Crystal & Symmetry & Case & expt. & Functional & Remark & Result \\
\hline
wurtzite BN & - & (11-20) face, 7.7-Å-thick slab & BN (hexagonal (h-BN), P63/mmc): smallest direct gap 6.45 eV (film, doped, 300 K, photocurrent excitation spectroscopy) & HSE06@PBE & - & calculated minimum direct band gap 5.752 eV \\
Ti2SiGeO8 & Immm & - & - & r²SCAN+D3(BJ)-ATM & doubtful: it includes the strain energy of another functional's geometry & mixing energy relative to TiGeO₄ and TiSiO₄ in the Cmmm structure 2.724 meV per atom \\